First-principles data

Compound & Space group & Case & Method & Remark & Result & observed \\
\hline
β-SrCN$_2$ & - & +1.6% biaxial (0001) strain at constant perpendicular cell length & LDA & - & computed band-gap energy 3.01 eV & - \\
trigonal GaBPSb & P3m1, No. 156 & - & MACE-MPA-0 (machine-learned potential) & - & polycrystalline shear modulus in the Voigt-Reuss-Hill approximation 41.78 GPa; VRH Young's modulus 105.9 GPa; C$_{11}$ 145.5 GPa; C$_{12}$ 60.33 GPa; C$_{13}$ 30.47 GPa; C$_{33}$ 150.2 GPa & - \\
wurtzite GaN & P63mc & -1% biaxial strain in the (0001) plane & SevenNet-0 (machine-learned potential) & - & strain energy per atom 2.885 meV atom⁻¹; mean in-plane stress σ$_∥$ (positive = tensile) -3.991 GPa & - \\
PtS & P42/mmc & at 7.5 GPa & HSE06@PBE & - & computed band-gap energy 1.48 eV & PtS (P42/mmc) at ambient pressure: optical gap = 0.8 eV (300 K, direct) \\
orthorhombic MoPt$_2$ & Immm, No. 71 & - & PBEsol & without LO-TO splitting & ω$_{max}$(Γ) 186 1/cm & - \\
hexagonal TaInS$_2$ & P-6m2, No. 187 & - & HSEsol & - & computed band-gap energy 0.00 eV & - \\
HfTiWC2 & R3m & on the lattice of HfVWC2 & PBEsol & - & computed band-gap energy 0.00 eV & - \\
cubic CoGe & Pm-3m, No. 221 & - & r²SCAN & - & bulk modulus K 174 GPa & - \\
TaNi2 & I4/mmm & +2% uniaxial strain along [110], other dimensions held & EAM (force field) & doubtful: it relaxed to a cell whose proportions differ from the given one's by over 8% & strain energy per atom 4.067 meV atom⁻¹; uniaxial stress σ (positive in tension) 5.074 GPa & - \\
pyrite-type OsS$_2$ & Pa-3, No. 205 & - & PET-OMAD-S (machine-learned potential) & - & volume per atom 14.6 Å³/atom & volume = 14.79 Å³/atom (diffraction) \\
rhombohedral KYS$_2$ & R-3m, No. 166 & pressure: 6 GPa & PBE & - & computed direct band gap 2.710 eV & - \\
zinc-blende TaN & - & - & PBEsol & - & density 12.36 g/cm^3; average nearest-neighbour interatomic distance 2.041 Å; lattice parameter a 4.714 Å; d$_{min}$(Ta–any atom) 2.041 Å & TaN (hexagonal, P-62m): density = 14.36 g/cm³ (theoretical density) \\
hcp Hf & P6$_3$/mmc, No. 194 & under biaxial strain of +2% in the (0001) plane & r²SCAN & - & ρλ perpendicular to the c-axis 14.38 10⁻¹⁶ Ω m²; ρλ product along [001] 13.14 10⁻¹⁶ Ω m²; strain energy per atom 11.81 meV atom⁻¹; mean in-plane stress σ$_∥$ (positive = tensile) 4.185 GPa & - \\
calcite-type ZnCO$_3$ & - & - & PBE+D4 & doubtful: it includes the strain energy of another functional's geometry & ΔE$_f$ -1.46 eV per atom & formation enthalpy = -812.78 kJ/mol (298.15 K) \\
Cs4ICl3 & Im-3m & - & PBEsol & - & direction-averaged optical dielectric constant 3.079; zero-frequency electronic refractive index (directional average) 1.755; optical birefringence (extraordinary minus ordinary) 0.000 & - \\
B1 CaSe & - & pressure: 1 GPa & PBEsol & - & C$_{44}$ 27.44 GPa; Poisson's ratio (Hill) 0.235; v$_L$ (polycrystal) 5.125 km s⁻¹; transverse elastic wave velocity in the polycrystal 3.017 km s⁻¹; θ$_D$ from the mean sound velocity 341.4 K & - \\